formula & space group & theory & average volume per atom [Å^3/atom] & observed \\
\hline
Li4Zn4AsP3 & P-43m & RPBE & 16.9 & - \\
LaI3 & R-3 & DFT (LDA) & 43.8 & - \\
B1 HfC & - & DFT-PBE & 12.6 & - \\
Hf2CN & P4/mmm & PET-OMat-S (machine-learned potential) & 12.1 & - \\
ZrSc5GaTe2 & Amm2 & DFT (r2SCAN) & 22.5 & - \\
CoNiAg2Cu4 & Pm & DFT-PBEsol & 12.6 & - \\
Ag3In4Bi & Pm & DFT-PBEsol & 23.0 & - \\
HfMoO5 & Pm & RPBE & 14.2 & - \\
Al2PAs & P1 & DFT-PBE & 22.1 & - \\
Na2Zn2CSe & P4mm & DFT-PBEsol & 17.5 & - \\
Nb2O5 & Pmmn & DFT-PBEsol & 13.9 & Nb2O5 (C2/c): volume 11.91 Å³/atom (diffraction) \\
Cu2NiSn & Pmn2_1 & DFT-PBEsol & 13.3 & Cu2NiSn (Fm-3m): volume 13.26 Å³/atom (diffraction) \\